First-principles data

Ir<sub>3</sub>Mg (Imm2) (-1.5% biaxial strain in the (001) plane) was studied in PET-OMat-S (machine-learned potential), where its volume equals 14.4 Å³ per atom. Hf3Mo2Pd (P4/mmm) was studied in PET-MAD-S 1.6 (machine-learned potential), where its volume equals 18.1 Å³ per atom. Within PET-OMAD-S (machine-learned potential), CuPd<sub>4</sub> (Fmmm) is found to have a volume of 13.9 Å³ per atom. Ag<sub>2</sub>As<sub>2</sub>CaLa (P-3m1) was studied in r2SCAN+SOC, where its volume equals 23.2 Å³ per atom. NiAs-type CuSn (+1% biaxial strain in the (0001) plane) was studied in HISS, where its volume equals 19.0 Å³ per atom. When unstrained CuSn (P63/mmc) is measured, the volume is 19.33 Å³/atom (diffraction). Within r2SCAN meta-GGA, ordered CdS<sub>0.5</sub>Te<sub>0.5</sub> (Pmn2<sub>1</sub>) (at 0.5 GPa) is found to have a volume of 29.6 Å³ per atom. Within r2SCAN+rVV10, Br<sub>2</sub>O<sub>2</sub>Pb<sub>2</sub>Sr (C2/m) is found to have a volume of 25.3 Å³ per atom. Within rev-vdW-DF2, NbW3 (Immm) (at 6 GPa) is found to have a volume of 16.0 Å³ per atom. Within r2SCAN meta-GGA, NOP (P-4) is found to have a volume of 12.5 Å³ per atom. Within PET-OMat-S (machine-learned potential), SnGe7 (I-42m) is found to have a volume of 20.5 Å³ per atom. Within PET-OMAD-S (machine-learned potential), NaCdP (P63/mmc) is found to have a volume of 22.1 Å³ per atom. ZnPt2Si2 (C2/m) was studied in r2SCAN+SOC, where its volume equals 16.0 Å³ per atom. Y3Ir2CuAl3 (P-62m) was studied in MACE-MPA-0 (machine-learned potential), where its volume equals 19.2 Å³ per atom. Within GGA-PBEsol, BiInSn (F-43m) is found to have a volume of 31.4 Å³ per atom. HfMo<sub>3</sub>NbTa (Cmm2) was studied in PET-MAD-S 1.6 (machine-learned potential), where its volume equals 17.2 Å³ per atom. MgCd2SeTe2 (Cm) (at 8 GPa) was studied in GGA-PBEsol, where its volume equals 27.6 Å³ per atom.